| compound | space group | case | functional | remark | result | experiment |
|---|---|---|---|---|---|---|
| In2MgN2 | R-3m | - | HSE | - | calculated min. direct gap 1.12 eV; calculated SOC-corrected band gap 1.05 eV | - |
| OsNiSb4 | P2/m | - | r2SCAN+rVV10 | the magnetic order is undecided | maximum magnetic moment on an individual atom 0.37 Bohr magnetons; Js 0.00 T; magnitude of the spin polarisation P at the Fermi energy 0.00 %; lowest energy among non-FM spin configurations, referenced to FM -2 meV per magnetic atom | - |
| Ti2NaO4 | Pnma | - | r²SCAN | the magnetic order is undecided | maximum magnetic moment on an individual atom 0.36 Bohr magnetons; Js 0.16 T; magnitude of the spin polarisation P at the Fermi energy 100 %; lowest energy among non-FM spin configurations, referenced to FM 3 meV per magnetic atom | - |
| ZrSc2Te4 | C2/m | - | r²SCAN | - | average volume per atom 29 Å³ per atom | - |
| Mg5SeS4 | I4/mmm | - | TDDFT on the F centre (PBE0, in an embedded cluster) | - | TDDFT mean energy of the F-centre absorption band 3.17 eV; lowest F-center absorption energy (TDDFT) 3.17 eV; F-center band splitting (TDDFT) 0.00 eV | - |
| Fe10Tm9Ge10 | Immm | neutral Fe monovacancy (V_Fe), iron-rich environment | r²SCAN | - | E_f 0.7 eV | - |
| zinc-blende InSb | F-43m | - | LDA | - | heat of formation -0.1 eV atom⁻¹ | formation enthalpy = -30.5 kJ/mol, or -0.158 eV/atom |
| ZrY5N6 | C2/m | N self-interstitial (N_i) | r²SCAN | - | binding energy (BE) of one additional N atom -1.37 eV; volume change on inserting one N atom 10.3 Å3; change in total magnetization of the cell upon insertion of one N atom 0.00 Bohr magnetons | - |
| AlGaCu2Te4 | C2 | - | an optimally tuned hybrid with spin-orbit coupling | - | calculated band-gap energy 1.8 eV | AlGaCu2Te4 (alloy, I-42d): band gap = 1.65 eV (film, optical absorption) |
| Ti6CN2 | C2/m | - | r²SCAN | - | crystal density 4.78 g/cm^3; energy above the convex hull of competing phases 34 meV per atom; E_coh per atom 6.23 eV atom⁻¹; N(EF) 0.82 per eV per atom | - |
| SnCo7B16O32 | C2 | - | r2SCAN+U | - | splitting between the top two valence bands at the VBM 1.88 eV; minimum VB1–VB2 splitting over states near the VBM 1.76 eV; splitting between the spin-up and spin-down valence band maxima 0.00 eV | - |
| CoHfGe | Pnma | - | r²SCAN | - | magnetic moment per atom 0.3 μB/atom | - |